Computed values

Calculations on Al2CaSe4 (Cccm) with r2SCAN meta-GGA yield a volume of 25.4 Å³ per atom.

With r2SCAN+rVV10, we obtain for cubic BaF2 (Fm-3m) a volume of 19.5 Å³ per atom. In experiments on it, the volume is 19.86 Å³/atom (diffraction).

Calculations on O3Rh2 (R-3c) with r2SCAN meta-GGA yield a volume of 10.6 Å³ per atom.

Calculations on V4Al (I4/mmm) with r2SCAN meta-GGA yield a volume of 14.1 Å³ per atom.

With r2SCAN+U+rVV10, we obtain for Cl3MgSeTi (P21/m) a volume of 22.7 Å³ per atom.

Calculations on C2CaO6Zn (R32) with r2SCAN meta-GGA yield a volume of 10.9 Å³ per atom.

Calculations on Fe2CoSi (R-3m) with r2SCAN meta-GGA yield a volume of 10.8 Å³ per atom.

With r2SCAN meta-GGA, we obtain for Re2Y (Fd-3m) a volume of 18.6 Å³ per atom.

With r2SCAN+rVV10, we obtain for BaBr3Tl (Pnma) a volume of 35.6 Å³ per atom.

With r2SCAN+rVV10, we obtain for Cs3Lu7Se12 (Pnnm) a volume of 29.5 Å³ per atom.

Calculations on B2CaPdRh (F222) with r2SCAN meta-GGA yield a volume of 14.8 Å³ per atom.

Calculations on Fe2H14Mg3 (P-4) (ISPIN = 1) with r2SCAN meta-GGA yield a volume of 7.5 Å³ per atom.

With r2SCAN meta-GGA, we obtain for Co2V3O10 (C2/m) a volume of 9.1 Å³ per atom.

Calculations on BaLu2O4 (Fd-3m) with r2SCANh yield a volume of 16.7 Å³ per atom.

With r2SCAN meta-GGA, we obtain for As2NiRe (P21/m) (ISPIN = 1) a volume of 14.8 Å³ per atom.

Calculations on Tl2MgNiCl6 (P-3m1) with r2SCAN+rVV10 yield a volume of 23.5 Å³ per atom.

With r2SCAN meta-GGA, we obtain for fcc H2V (ISPIN = 1) a volume of 6.1 Å³ per atom. Experiment gives H2V (Fm-3m) a volume of 6.49 Å³/atom (diffraction).

With r2SCAN meta-GGA, we obtain for Li7Sn (Fm-3m) a volume of 19.0 Å³ per atom.

With r2SCAN meta-GGA, we obtain for BNa3O3 (P-62m) a volume of 11.1 Å³ per atom. Measurements on BNa3O3 (P21/c) find a volume of 12.18 Å³/atom (diffraction).

With r2SCAN+U+rVV10, we obtain for Cl4CsMn (P4/mmm) a volume of 29.6 Å³ per atom.

With DFT (PBE), we obtain for half-Heusler FeSbTa a volume of 17.6 Å³ per atom.

With DFT (PBE), we obtain for O6PaRa2Sc (Fm-3m) a volume of 16.4 Å³ per atom.

Calculations on Sr2PtIrO5 (P4/m) (no spin) with r2SCAN meta-GGA yield a volume of 13.6 Å³ per atom.

Calculations on BaCu2Se4Zr (P2/c) with r2SCAN meta-GGA yield a volume of 28.1 Å³ per atom.

With r2SCAN+rVV10, we obtain for Ag2BaSe4Si (I-42m) a volume of 25.7 Å³ per atom.

With r2SCAN meta-GGA, we obtain for monoclinic BaBiO3 (C2/m) a volume of 16.6 Å³ per atom. In experiments on it, the volume is 16.51 Å³/atom (diffraction).

With r2SCAN meta-GGA, we obtain for La2CoNiI (P-6m2) a volume of 26.0 Å³ per atom.

Calculations on MnOPY (P4/nmm) with r2SCAN+rVV10 yield a volume of 15.9 Å³ per atom.

Calculations on La2O12U3 (P-3m1) with r2SCAN meta-GGA yield a volume of 13.7 Å³ per atom.

Calculations on elpasolite Cs2F6HoNa with DFT (PBE) yield a volume of 19.4 Å³ per atom.

Calculations on LiMgFeH7 (C2221) with r2SCAN meta-GGA yield a volume of 6.8 Å³ per atom.

Calculations on BGa3H16Li4 (Pmm2) with r2SCAN meta-GGA yield a volume of 10.6 Å³ per atom.